Computed values

When hexagonal CaLaGdCu<sub>6</sub> (space group P6/mmm) is calculated with GGA-PBEsol, the formation energy is -0.13 eV atom⁻¹.

We ran HSE06 hybrid DFT on orthorhombic Cs<sub>2</sub>YbBrCl<sub>3</sub> (space group Cmmm) and found that its configurational energy (Immm ordering taken as zero) is -29.11 meV atom⁻¹.

We ran r2SCAN meta-GGA on Ir3PtPd3Al (space group C2/c) (on the lattice of Ni3PtPd3Al) and found that its density of states within about 0.4 eV of the Fermi energy is 0.837 states/eV per atom.

We ran GGA-PBEsol on trigonal In<sub>5</sub>GaP<sub>6</sub> (space group P3m1) (-2% (0001) biaxial strain) and found that its strain energy E<sub>s</sub> is 9.055 meV atom⁻¹ and its mean in-plane normal stress in the tension-positive convention is -3.029 GPa.

When monoclinic C<sub>4</sub>H<sub>4</sub>Cl<sub>2</sub>HgN<sub>2</sub>O (space group P2<sub>1</sub>/c) (under an applied pressure of 1.5 GPa) is calculated with r²SCAN+D3(BJ) (remark: doubtful), the hole effective mass (harmonic mean over directions) is 8.092 m0.

We ran PBEsol+DMFT on W3FeS4 (space group P-1) and found that its long-time d-shell moment in the paramagnet (maximum over sites) is 2.951 Bohr magnetons and its largest equal-time local magnetic moment of any d shell is 3.050 Bohr magnetons.

When SrPbZn2O2S2 (space group P3m1) (-2.4% uniaxial strain along [11-20]) is calculated with rev-vdW-DF2, the median ħω of optical transitions is 5.504 eV, the strain energy E<sub>s</sub> is 2.953 meV atom⁻¹ and the uniaxial stress (+ tensile, − compressive) is -1.962 GPa.

We ran HSE06 hybrid DFT on Mg4Zn2Se5Te (space group P3m1) and found that its calculated minimum direct band gap is 1.879 eV.

When monoclinic Cu<sub>2</sub>HgSiTe<sub>3</sub>S (space group Pc) is calculated with PET-MAD-S 1.6+D3(BJ) (machine-learned potential), the formation energy is -0.21 eV atom⁻¹.

When rhombohedral KTlCl<sub>2</sub> (space group R-3m) is calculated with DFT-LDA, the formation energy is -1.58 eV atom⁻¹.

When cubic SrCu<sub>3</sub>Ge<sub>4</sub>O<sub>12</sub> (space group Im-3) is calculated with GGA-PBEsol (remark: doubtful), the hole effective mass (harmonic mean over directions) is 4.484 m0.

We ran r2SCAN meta-GGA on orthorhombic BiAsTe (space group Pnma) and found that its formation energy is -0.06 eV atom⁻¹.

When triclinic CrPtF<sub>6</sub> (space group P-1) (lattice parameters set to CuPtF<sub>6</sub> values) is calculated with SevenNet-0 (machine-learned potential) (remark: doubtful), the polycrystalline shear modulus in the Voigt-Reuss-Hill approximation is 21.30 GPa, the E<sub>VRH</sub> is 53.83 GPa, the Poisson's ratio (Voigt–Reuss–Hill average) is 0.264, the aggregate compressional wave velocity V<sub>P</sub> is 3.395 km s⁻¹, the transverse sound velocity v<sub>t</sub> of the polycrystalline aggregate is 1.924 km s⁻¹ and the Debye temperature Θ<sub>D</sub> from the average sound velocity is 270.7 K.

When orthorhombic Au<sub>7</sub>Cu (space group Cmmm) is calculated with HISS (remark: doubtful: it relaxed to a cell whose proportions differ from the given one's by over 8%), the average volume per atom is 16.9 Å^3/atom.

When unstrained SrAg2Si2 (I4/mmm) is measured, the volume is 20.11 Å³/atom (diffraction). When tetragonal SrAg<sub>2</sub>Si<sub>2</sub> (space group I4/mmm) (+2% (001) biaxial strain) is calculated with GGA-PBEsol, the average volume per atom is 20.0 Å^3/atom.

When tetragonal LuNiC<sub>2</sub> (space group P4/nmm) is calculated with mBEEF (remark: doubtful: it includes the strain energy of another functional's geometry), the formation energy is -0.30 eV atom⁻¹.

When C7BrF4N (Pna21) at ambient pressure is measured, the volume is 14.34 Å³/atom (180 K, diffraction). We ran DFT-LDA on orthorhombic C<sub>7</sub>BrF<sub>4</sub>N (space group Pna2<sub>1</sub>) (under an applied pressure of 3 GPa) and found that its average volume per atom is 11.3 Å^3/atom.

When trigonal InAl<sub>2</sub> (space group P-3m1) (-1% (0001) biaxial strain) is calculated with PET-MAD-S 1.6 (machine-learned potential), the lowest Γ-point phonon frequency excluding acoustic modes (imaginary reported as negative) is 46.52 cm-1.

We ran r2SCAN meta-GGA on monoclinic NiSn (space group C2/m) and found that its density of states within about 0.2 eV of the Fermi energy is 0.331 states/eV per atom.

We ran LAK on Ag2CO3 (space group P21/m) and found that its conduction-band effective mass is 0.66 m0.

When Ni2Ge (space group P4/nmm) is calculated with r2SCAN meta-GGA, the length of lattice vector a is 3.490 Å, the lattice parameter c is 5.962 Å, the density ρ is 8.692 g/cm^3, the nearest-neighbor distance averaged over all atoms is 2.318 Å, the shortest Ni nearest-neighbour distance is 2.298 Å and the longest Ni bond length in the first coordination shell is 2.714 Å.

When monoclinic BiPSe<sub>3</sub> (space group P2<sub>1</sub>/m) is calculated with r2SCAN meta-GGA, the hole effective mass (harmonic mean over directions) is 0.269 m0.

When tetragonal CFN (space group P4/nmm) is calculated with r²SCAN+D3(BJ), the conduction-band effective mass is 0.71 m0.

We ran r²SCAN+SOC on tetragonal V<sub>7</sub>Ir (space group I4/mmm) and found that its density of states within about 0.2 eV of the Fermi energy is 0.897 states/eV per atom.

We ran r²SCAN+rVV10 on hexagonal OsN<sub>3</sub>O<sub>3</sub>Br (space group P6<sub>3</sub>mc) (remark: doubtful: it includes the strain energy of another functional's geometry) and found that its formation energy is -0.08 eV atom⁻¹.

In the lab, CuGaS2 (I-42d) shows a hole mass of 0.69 m_e (chalcopyrite). When chalcopyrite copper thiogallate (space group I-42d) is calculated with HSE06 hybrid DFT, the hole effective mass (harmonic mean over directions) is 0.504 m0.

When cubic Hf<sub>4</sub>Zr<sub>4</sub>Mo<sub>3</sub>WIr<sub>4</sub> (space group P-43m) is calculated with AM05, the calculated E<sub>g</sub> is 0.00 eV.

When trigonal MgCd<sub>4</sub>Zn<sub>3</sub>S<sub>8</sub> (space group P3m1) (uniaxial strain ∥ [0001]: -1.6%) is calculated with GGA-PBEsol, the conduction-band effective mass is 0.15 m0.

As measured, unstrained CaGeO3 (P-1) has a volume of 14.31 Å³/atom (diffraction). When calcium metagermanate wollastonite (+1.6% (001) biaxial strain) is calculated with r2SCAN meta-GGA, the average volume per atom is 14.9 Å^3/atom.

We ran GGA-PBEsol on VGe2 (space group Pnma) and found that its calculated E<sub>g</sub> is 0.00 eV.

We ran HSE06+D3 on LiAg2PCl6 (space group R3) (-1% biaxial strain in the (0001) plane) and found that its out-of-plane strain normal to (0001) is 1.527 %.

When orthorhombic LiCaCl<sub>3</sub> (space group Cmc2<sub>1</sub>) is calculated with HSE06+D3, the longest Cl bond length in the first coordination shell is 2.762 Å.